DFT results

Compound & Space group & Case & Method & Remark & Result & experiment \\
\hline
BeZnSnPbP$_4$ & I$\bar{4}$ & - & PET-OMat-S (machine-learned potential) & without LO-TO splitting & maximum zone-center phonon frequency (no LO-TO splitting) 551 cm-1 & - \\
hexagonal InGaO$_3$ & - & +0.75% shear strain between [0001] and [11-20] & r²SCAN & - & lowest ω$_{opt}$(Γ) (< 0 if imaginary) 86.75 cm-1; one-third of the trace of the high-frequency dielectric tensor 4.094; direction-averaged n(0) 2.023 & - \\
Ru$_5$Ni & P$\bar{6}$m2 & +1.2% uniaxial strain along [1-100] & r²SCAN & - & lattice parameter a 2.711 Å; c lattice constant 12.52 Å; D$_{calc}$ 11.85 g/cm³; mean nearest-neighbour distance 2.588 Å; distance from ruthenium to the closest atom in its first coordination shell 2.557 Å; longest Ru–X distance (X = first-shell neighbor) 2.711 Å & - \\
Hf$_2$ZrN & Cmmm & +2.4% uniaxial strain along [010] & HSE & - & theoretical band gap E$_g$ 0.00 eV & - \\
PbZnSeTe & R3m & on the lattice of HgZnSeTe & SevenNet-l3i5+D3(BJ) (machine-learned potential) & - & lowest ω$_{opt}$(Γ) (< 0 if imaginary) -41.56 cm-1 & - \\
RuB2-type osmium diboride & - & - & HSEsol & - & N(E) within ~0.2 eV of E$_F$ 0.131 states/eV per atom & - \\
PdNiSn4 & P4/mmm & at 2 GPa & LDA & - & volume 20.3 Å³/atom & - \\
Ti$_5$Pd & P4/mmm & - & PET-OMAD-S (machine-learned potential) & doubtful: it relaxed to a cell whose proportions differ from the given one's by over 8% & shear modulus (VRH average) 30.88 GPa; Hill Young's modulus E$_H$ 84.91 GPa; C11 153.0 GPa; C12 87.49 GPa; C13 105.9 GPa; C33 118.6 GPa & - \\
CaCd$_7$O$_8$ & P3m1 & - & r2SCANh+SOC & - & theoretical band gap E$_g$ 1.33 eV & - \\
CdO2 & Pa-3 & on the lattice of ZnO2 & HSE & - & lowest ω$_{opt}$(Γ) (< 0 if imaginary) -57.34 cm-1 & - \\
zinc oxide & - & -2.25% biaxial strain in the (10-10) plane & Tersoff (force field) & - & ΔE vs. the undeformed cell 6.068 meV/atom; ⟨σ$_∥$⟩ (tension positive) -3.263 GPa & - \\
PdAg & Pmma & - & HSE & doubtful: it includes the strain energy of another functional's geometry & E$_f$ -0.09 eV per atom & - \\
CaPdF6 & Fm-3m & - & vdW-DF-cx & - & volume 18.1 Å³/atom & CaPdF6 (R-3): volume = 14.18 Å³/atom (diffraction) \\
ordered NbAs$_{0.25}$P$_{0.75}$ & Pmm2 & -3% biaxial strain in the (001) plane & r²SCAN & - & volume 15.9 Å³/atom & - \\
TiGeO$_4$ & I$\bar{4}$m2 & - & GGA-PBEsol & - & volume 11.1 Å³/atom & - \\
Pt$_5$Pd$_3$ & R$\bar{3}$m & - & GGA-PBEsol & - & theoretical band gap E$_g$ 0.00 eV & - \\
Mn$_6$Se$_4$TeS & Cm & - & PET-OMat-S (machine-learned potential) & - & shear modulus (VRH average) 15.35 GPa; Hill Young's modulus E$_H$ 41.29 GPa; polycrystalline Poisson's ratio ν (Hill average) 0.345; longitudinal sound velocity v$_l$ (polycrystalline) 3.911 km s⁻¹; transverse sound velocity v$_t$ of the polycrystalline aggregate 1.903 km s⁻¹; θ$_D$^el 214.1 K & - \\
CoAgGaSe$_2$S & P1 & - & PET-OMat-S (machine-learned potential) & not the ground state & lowest ω$_{opt}$(Γ) (< 0 if imaginary) 40.41 cm-1 & - \\
beta-zinc pyrophosphate & - & - & r²SCAN & - & lowest ω$_{opt}$(Γ) (< 0 if imaginary) 77.68 cm-1 & - \\
NbMoRuPt & Ama2 & - & rev-vdW-DF2 & - & theoretical band gap E$_g$ 0.00 eV & - \\
CaRuN & P4$_2$/mmc & - & r²SCAN & - & N(E) within ~0.2 eV of E$_F$ 0.531 states/eV per atom & - \\
ScAlCO & R-3m & - & r²SCAN & - & E$_f$ -1.95 eV per atom & - \\
Sc$_3$CuO$_6$ & P$\bar{1}$ & +3% biaxial strain in the (010) plane & LDA & - & volume 10.8 Å³/atom & - \\
SrCa5S6 & C2/m & - & r²SCAN & doubtful & CBM effective mass 0.42 m0 & - \\
Mo$_2$PdIr$_5$ & Amm2 & - & r²SCAN & - & Pd–neighbour distance averaged over the 12 closest atoms 2.735 Å & - \\
TiMoTaSe$_6$ & P3m1 & - & rVV10 & without LO-TO splitting & maximum zone-center phonon frequency (no LO-TO splitting) 309 cm-1 & - \\
MgCd$_2$ZnTe$_4$ & R3m & - & HSE & - & lowest ω$_{opt}$(Γ) (< 0 if imaginary) 26.66 cm-1 & - \\
MgCd$_2$HgTe$_4$ & P$\bar{4}$2m & - & MACE-MPA-0 (machine-learned potential) & without LO-TO splitting & maximum zone-center phonon frequency (no LO-TO splitting) 216 cm-1 & - \\
SrNbNO$_2$ & P4mm & - & TPSSh & - & theoretical direct gap E$_g$,dir 2.984 eV & SrNbNO2 (alloy, I4/mcm): band gap = 1.9 eV (optical absorption edge) \\
InAlO3 & R-3 & - & PET-OMat-S (machine-learned potential) & - & volume 10.9 Å³/atom & - \\
K$_3$NaW$_2$O$_8$ & P$\bar{3}$m1 & - & r²SCAN & - & E$_f$ -2.35 eV per atom & - \\
InB$_2$As$_2$Sb & Imm2 & - & HSE & - & theoretical band gap E$_g$ 0.00 eV & - \\